Calculated properties

With optB88-vdW, we obtain for Cu2SiS3 (#44) a volume of 18.1 Å³ per atom.
With GGA-PBEsol, we obtain for NbRh2Hg (I4/mmm) a volume of 15.6 Å³ per atom.
Calculations on beta-cristobalite SiO2 (I-42d) with rigid-ion Morse (force field) (remark: doubtful) yield a volume of 17.0 Å³ per atom. In the lab, SiO2 (P3221) shows a volume of 12.57 Å³/atom (diffraction).
Calculations on Ba2SnPbO6 (C2/m) (+1% uniaxial strain along [100]) with r²SCAN yield a volume of 15.0 Å³ per atom.